Computed values

Na6O2ClBr [Cmmm] by HSE06 hybrid DFT => mean atomic volume 19 A^3/atom
yttrium oxide bromide (YOBr) [R-3m, #166] by HSE06+D3 => mean atomic volume 21 A^3/atom
NiAs-type titanium(II) telluride, at 4.5 GPa by DFT (PBEsol) => mean atomic volume 20 A^3/atom [experiment: TiTe (P63/mmc) at ambient pressure: volume 20.34 Å³/atom (diffraction)]
Ni3PdZr2HfSb4 [Pm, #6], -1.6% biaxial strain in the (001) plane by r2SCAN meta-GGA => mean atomic volume 19 A^3/atom
In4Au5AgSb4 [P-1, #2] by BEEF-vdW => mean atomic volume 26 A^3/atom
Mo3TiSSe7 [Pm, #6] by rev-vdW-DF2 => mean atomic volume 20 A^3/atom
Pd4CoFe5 [Cmmm, #65] by EAM (force field) => mean atomic volume 13 A^3/atom
Y4O3 [I4/mmm, #139] by r2SCAN meta-GGA => mean atomic volume 16 A^3/atom
SbS [P-3m1, #164], +0.5% biaxial strain in the (0001) plane by PBEsol+D3 (remark: doubtful: it relaxed to a cell whose proportions differ from the given one's by over 8%) => mean atomic volume 24 A^3/atom
Ag4Ni [I4/mmm, #139] by PET-OMat-S (machine-learned potential) => mean atomic volume 16 A^3/atom
AlIn5P5Sb [Pmm2, #25] by MACE-MPA-0 (machine-learned potential) => mean atomic volume 27 A^3/atom
NiNbSi3 [Cmmm, #65], +1.6% uniaxial strain along [001] by DFT (PBEsol) => mean atomic volume 14 A^3/atom
GaMnRh2 [Fm-3m, #225] by AM05 => mean atomic volume 13 A^3/atom
dilithium oxide (Li2O) [I41/amd, #141] by rigid-ion Morse (force field) => mean atomic volume 10 A^3/atom [experiment: Li2O (Fm-3m): volume 8.26 Å³/atom (diffraction)]
Pd4Pt2ZrHf [P4/mmm, #123] by DFT (PBEsol) => mean atomic volume 16 A^3/atom
Pd6FeSb [P4/mmm, #123], -1.5% biaxial strain in the (001) plane by SevenNet-0 (machine-learned potential) => mean atomic volume 16 A^3/atom
GaCu2AuS4 [I-42m, #121], +1% biaxial strain in the (001) plane by PET-OMat-S (machine-learned potential) => mean atomic volume 20 A^3/atom
Al6WTi [C2/m, #12], -0.5% uniaxial strain along [100] by r2SCAN meta-GGA => mean atomic volume 15 A^3/atom
WFeSr2Se6 [Fm-3m, #225] by PET-OMat-S (machine-learned potential) => mean atomic volume 25 A^3/atom
KAuPSe3 [C2/m], -1.2% uniaxial strain along [100] by HSE06 hybrid DFT => mean atomic volume 29 A^3/atom
CoCuAl [P3m1] by EAM (force field) => mean atomic volume 13 A^3/atom
Ta5Zr3N8 [Amm2, #38] by r2SCAN meta-GGA => mean atomic volume 11 A^3/atom
Hf4MoCN4 [I4mm] by r2SCAN meta-GGA => mean atomic volume 11 A^3/atom
Ni2SiSe4 [Fd-3m, #227] by r2SCAN meta-GGA => mean atomic volume 19 A^3/atom